Calculated properties

Calculations on LiNbO3-type ZnGeO<sub>3</sub> (R3c) with r2SCAN yield an energy of formation of -1.69 eV per atom.
With r2SCAN+rVV10, we obtain for Cs3RbTaO4 (Ima2) an energy of formation of -2.11 eV per atom.
With r2SCAN, we obtain for tetragonal V<sub>4</sub>Ni<sub>12</sub>Cu<sub>3</sub>Zn (P4mm) an energy of formation of -0.18 eV per atom.
With r2SCAN, we obtain for monoclinic Ca<sub>3</sub>HfSi<sub>2</sub>O<sub>9</sub> (P2<sub>1</sub>/c) an energy of formation of -3.42 eV per atom.
With r2SCANh, we obtain for monoclinic Sr<sub>7</sub>Cu<sub>16</sub>CdSi<sub>8</sub>Se<sub>32</sub> (C2) an energy of formation of -0.84 eV per atom.
With HSE06, we obtain for rhombohedral La<sub>3</sub>YO<sub>6</sub> (R-3) an energy of formation of -3.58 eV per atom.
Calculations on SrSnF6 (R-3) with r2SCAN yield an energy of formation of -3.32 eV per atom.
Calculations on rhombohedral Hf<sub>2</sub>Nb<sub>2</sub>Ge<sub>2</sub>C<sub>3</sub> (R-3m) with r2SCAN yield an energy of formation of -0.66 eV per atom.
With r2SCAN+rVV10, we obtain for hexagonal Cd(OH)Cl (P6<sub>3</sub>mc) an energy of formation of -1.33 eV per atom. Experiment gives Cd(OH)Cl (P63mc) a formation enthalpy of -498 kJ/mol (powder, 298 K, observed value from the National Bureau of Standards thermochemical tables).
With HSEsol, we obtain for cubic Cs<sub>16</sub>Ag<sub>7</sub>In<sub>8</sub>GaCl<sub>48</sub> (Fm-3m) an energy of formation of -1.56 eV per atom.
Calculations on Ba21OSe6S8F12 (Cm) with r2SCAN yield an energy of formation of -3.06 eV per atom.
With r2SCAN+D4, we obtain for monoclinic Ti<sub>2</sub>Nb<sub>4</sub>N<sub>3</sub>Cl<sub>4</sub>F<sub>2</sub> (C2/m) an energy of formation of -1.75 eV per atom.
Calculations on monoclinic Li<sub>2</sub>Pb<sub>3</sub>Cl<sub>8</sub> (C2/m) (no spin) with HSEsol yield an energy of formation of -1.41 eV per atom.
With r2SCAN, we obtain for rhombohedral RbThS<sub>2</sub> (R-3m) an energy of formation of -1.91 eV per atom.
Calculations on Cd4(NO3)F7 (Pcca) with HSE06+D3 yield an energy of formation of -1.75 eV per atom.
With r2SCAN, we obtain for monoclinic Ca<sub>3</sub>Lu<sub>2</sub>O<sub>6</sub> (C2/m) an energy of formation of -3.42 eV per atom.
Calculations on orthorhombic AgFeO<sub>3</sub> (Cmcm) with r2SCAN+U yield an energy of formation of -0.83 eV per atom.
Calculations on orthorhombic Cs<sub>2</sub>NaGdHF<sub>5</sub> (Amm2) with r2SCAN yield an energy of formation of -3.02 eV per atom.
With r2SCANh, we obtain for Ca3Mg45N32 (R3) an energy of formation of -0.90 eV per atom.
With r2SCAN+rVV10, we obtain for orthorhombic BaCdSiTe<sub>4</sub> (Ama2) an energy of formation of -0.73 eV per atom.
With r2SCAN, we obtain for KZr2Ir2Pt2AlAs2 (R3m) an energy of formation of -0.89 eV per atom.
With HSE06, we obtain for orthorhombic ZrSn<sub>2</sub>O<sub>6</sub> (Pnnm) an energy of formation of -2.30 eV per atom.
Calculations on orthorhombic HfZr<sub>7</sub>Si<sub>10</sub>Se<sub>2</sub> (Amm2) with r2SCAN yield an energy of formation of -0.93 eV per atom.
Calculations on orthorhombic Ca<sub>2</sub>IrN (Cmcm) with LDA yield an energy of formation of -0.54 eV per atom.